Compound	Space group	System	Theory	Remark	Result	experiment
Ir2PdNiSi4	Pm	+4.5% shear strain between [100] and [010]	rev-vdW-DF2	-	DOS within ~0.2 eV of EF 0.270 states/eV per atom	-
MnS	P63/mmc	+1.12% shear strain between [1-100] and [0001]	DFT (PBEsol)	doubtful: it includes the strain energy of another functional's geometry	strain-induced change in total energy -0.087 meV/atom	-
Co3Ni2Si10	Immm	+1.5% biaxial strain in the (001) plane	DFT (PBEsol)	-	DOS within ~0.4 eV of EF 0.219 states/eV per atom; strain-induced change in total energy 5.897 meV/atom; direction-averaged in-plane stress σip (positive for tension) 4.750 GPa	-
ordered Sc0.5Ga0.5N	P3m1	on the lattice of ScInN2	DFT (PBEsol)	without LO-TO splitting	highest Γ-point phonon frequency 530 cm-1	-
ordered Zr0.5Hf0.5WSi2	Pmm2	at 4 GPa	RPBE	-	DOS within ~0.2 eV of EF 0.378 states/eV per atom	-
Pb2RuNbO6	P4/mbm	-	DFT (PBE)	-	average volume per atom 13.2 Å3/atom	-
Sr4CuCoN4	C2/m	+1% biaxial strain in the (001) plane	r2SCAN meta-GGA	-	maximum distance from Co to its first-shell neighbors 1.671 angstrom; lattice strain perpendicular to the (001) planes -0.800 %	-
NiSi2	Fm-3m	-	DFT (PBE)	-	a-axis length 5.444 angstrom; volumetric mass density 4.728 g/cm3; ⟨dNN⟩ 2.358 angstrom; minimum distance from Si to its nearest neighbors 2.358 angstrom; maximum distance from Si to its first-shell neighbors 2.358 angstrom	a = 5.416 Å (cubic), density 4.83 g/cm³ (cubic, 298 K)
Pd5PtGe3	Amm2	-3% biaxial strain in the (001) plane	DFT (PBEsol)	-	maximum distance from Ge to its first-shell neighbors 2.828 angstrom; lattice strain perpendicular to the (001) planes 4.644 %	-
calcite-type scandium orthoborate	-	+3.6% shear strain between [0001] and [1-100]	DFT (PBEsol)	doubtful: differences from other cells or methods may come from unequal k-meshes, smearings or other settings	lowest Γ-point phonon frequency excluding acoustic modes (imaginary reported as negative) 166.4 cm-1	-
Ga3Al2As3Sb2	I-4m2	at 1.5 GPa	DFT (PBE)	without LO-TO splitting	highest Γ-point phonon frequency 357 cm-1	-
YH2Cl	P6/mmm	-	DFT (PBEsol)	-	enthalpy of formation -1.28 eV atom⁻¹	-
indium metal	P6/mmm	-	PW91	-	calculated band gap Eg 0.00 eV	In (I4/mmm): band gap 0 eV (a metal, no gap)
ordered MgS0.5Se0.25Te0.25	P3m1	-	r2SCAN meta-GGA	-	average volume per atom 26.0 Å3/atom	-
tin(II) sulfide	Fm-3m	on the lattice of PbS	SevenNet-l3i5 (machine-learned potential)	-	bulk elastic modulus 39 GPa	unstrained SnS (gamma): bulk modulus 86 GPa
ordered Ta0.25Nb0.75WMo	Cm	+1.5% uniaxial strain along [100]	SevenNet-0 (machine-learned potential)	-	strain-induced change in total energy 0.949 meV/atom; uniaxial stress (+ tensile, − compressive) 1.190 GPa	-
ordered Si0.5Sn0.5	R-3m	-	PET-OMat-S (machine-learned potential)	-	lowest Γ-point phonon frequency excluding acoustic modes (imaginary reported as negative) 51.24 cm-1	-
HfZrGe2O8	P-4m2	-	DFT (PBE)	-	enthalpy of formation -2.32 eV atom⁻¹	-
M'-yttrium orthotantalate	P2/c	-3% biaxial strain in the (100) plane	DFT (PBEsol)	-	electron effective mass 1.61 m₀	-
polar orthorhombic zirconium oxide	-	-	SevenNet-0+D3(BJ) (machine-learned potential)	-	energy difference ΔE with respect to the fluorite structure -34.94 meV/atom	-
CoPt4Al7	P2/m	at 4 GPa	r2SCAN meta-GGA	-	calculated band gap Eg 0.00 eV	-
BaPbFeBiO6	F-43m	-	rVV10+U	-	net spin moment 0.34 μ_B/atom	-
aluminum orthophosphate	I-4	-	GLLB-SC	-	electron effective mass 0.61 m₀	-
ordered Ca0.5Sr0.5ZrO3	P4/mmm	-	DFT (PBEsol)	-	average volume per atom 14.0 Å3/atom	-